Computed values

DFT-PBEsol gives CuLu2S4 (I4/mmm, No. 139) (remark: doubtful) a density of states within about 0.2 eV of the Fermi energy of 0.177 states/eV per atom.
r2SCAN+rVV10 gives ordered Ga0.8Al0.2As (I-4, No. 82) a direction-averaged hole mass mh (harmonic mean) of 0.144 m₀.
DFT-PBE predicts that As4Na4NbSb (I222, No. 23) (remark: doubtful; without LO-TO splitting) has a top zone-centre optical mode of 283 cm-1.
MS2 predicts that CoGeNiSi (Pmm2, No. 25) (remark: doubtful: it includes the strain energy of another functional's geometry) has an enthalpy of formation of -0.2 eV per atom.
rev-vdW-DF2 predicts that BInNP (P-6m2, No. 187) (on the lattice of GaBNP) has a mean nearest-neighbour distance of 2.023 angstrom and an average In-site bond length (3 nearest neighbors) of 2.023 angstrom.
rev-vdW-DF2 predicts that MoS2Se2Ta (P3m1, No. 156) (+3% biaxial strain in the (0001) plane, other dimensions held) has a strain energy per atom of 25.66 meV per atom and an average in-plane normal stress (+ tensile, − compressive) of 6.425 GPa.
PBE+D3 predicts that GeLi2S4Sr (I-42m, No. 121) (-1.6% biaxial strain in the (001) plane) has a conduction-band effective mass of 0.43 m₀.
GLLB-SC predicts that CuGaI4 (I-4, No. 82) has a theoretical lowest direct bandgap of 3.191 eV.
MACE-MPA-0 (machine-learned potential) gives La2ScGaO6 (P4/mmm) (remark: without LO-TO splitting) a top zone-centre optical mode of 711 cm-1.
DFT-PBE predicts that Mo4FeCoB4 (P4/m) (-2% biaxial strain in the (110) plane) has a c lattice constant of 3.119 angstrom, a theoretical density of 8.851 g/cm³, a mean nearest-neighbour distance of 2.102 angstrom, a distance from cobalt to the closest atom in its first coordination shell of 2.255 angstrom, a longest Co–X distance (X = first-shell neighbor) of 2.314 angstrom and an εzz (z normal to the (110) plane) of 1.536 %.
DFT-PBE predicts that CWZr (P3m1, No. 156) has a K0 of 219 GPa.
DFT-PBE predicts that Sr6SiGeO2 (Pmma) (Pmma order with 67% unlike pairs) has a mean atomic volume of 26 Å3/atom.
DFT-PBEsol gives rock-salt LaP (Fm-3m, No. 225) a mean atomic volume of 27 Å3/atom. In the lab, it shows a volume of 27.34 Å³/atom (diffraction).
MACE-MPA-0+D3(BJ) (machine-learned potential) predicts that In2Al2PSb3 (Pmm2) has a lowest Γ-point phonon frequency excluding acoustic modes (imaginary reported as negative) of 41.90 cm-1.
PET-OMat-S+D3(BJ) (machine-learned potential) gives ordered W0.25Mo0.75S1.25Se0.75 (Pm, No. 6) a mean atomic volume of 18 Å3/atom.
PBE+D3(BJ) gives AlAsBN (Pmm2, No. 25) an enthalpy of formation of -0.3 eV per atom.
DFT-PBE gives AgAu4La2Sn (R-3m, No. 166) a theoretical density of 11.41 g/cm³, a mean nearest-neighbour distance of 3.088 angstrom, a length of lattice vector a of 5.099 angstrom, a c lattice constant of 25.06 angstrom and an average Sn-site bond length (14 nearest neighbors) of 3.347 angstrom.
DFT-PBE gives tetragonal InTe2Tl a length of lattice vector a of 8.713 angstrom, a c lattice constant of 7.315 angstrom, a theoretical density of 6.870 g/cm³, a mean nearest-neighbour distance of 3.060 angstrom, a distance from tellurium to the closest atom in its first coordination shell of 2.861 angstrom and a longest Te–X distance (X = first-shell neighbor) of 2.861 angstrom. Measurements on InTe2Tl (I4/mcm) find a = 8.494 Å.
DFT-r2SCAN predicts that Li4BiCo3O8 (C2/m) has a max. atomic spin moment ms of 2.870 Bohr magnetons.
DFT-PBEsol predicts that γ-HTi (P42/mmc, No. 131) (-1.5% biaxial strain in the (001) plane) has a mean atomic volume of 10 Å3/atom.
rev-vdW-DF2 gives AlBi2FeO6 (Pmm2, No. 25) (remark: not the ground state; doubtful) a direction-averaged hole mass mh (harmonic mean) of 7.999 m₀.
EAM (force field) predicts that Co4MoNi2Ta (Amm2, No. 38) (+0.8% biaxial strain in the (010) plane) has a mean atomic volume of 12 Å3/atom.
DFT-PBEsol predicts that ordered Ge2.5Si0.5N4 (R-3m, No. 166) (-3.6% uniaxial strain along [1-100]) has an axial stress under uniaxial loading (tensile positive) of -17.20 GPa.
DFT-PBEsol gives ScCuOTe (Pmm2) (+1% biaxial strain in the (001) plane) a length of lattice vector a of 3.896 angstrom, a unit cell dimension b of 4.111 angstrom, a c lattice constant of 4.467 angstrom, a theoretical density of 5.852 g/cm³, a mean nearest-neighbour distance of 2.194 angstrom and a distance from tellurium to the closest atom in its first coordination shell of 2.539 angstrom.